Calculated properties

orthorhombic VHfTaC3 in Imm2
functional: DFT-r2SCAN
V/N: 10.9 Å³/atom

hexagonal GST-147, ε_[1-100] = +0.8%, uniaxial
functional: r²SCAN+rVV10
cell parameter a: 4.293 Å
c-axis lattice parameter: 23.99 Å
ρ: 6.331 g/cc
average nearest-neighbor distance: 3.007 Å
smallest first-neighbour distance of antimony: 2.994 Å
distance from antimony to the furthest atom in its first coordination sphere: 3.178 Å
lab value: unstrained GeSb4Te7 (P-3m1): a = 4.27, c = 23.84 Å (powder, X-ray diffraction); unstrained GeSb4Te7 (trigonal, P-3m1): density = 6.503 g/cm³ (calculated from lattice parameters)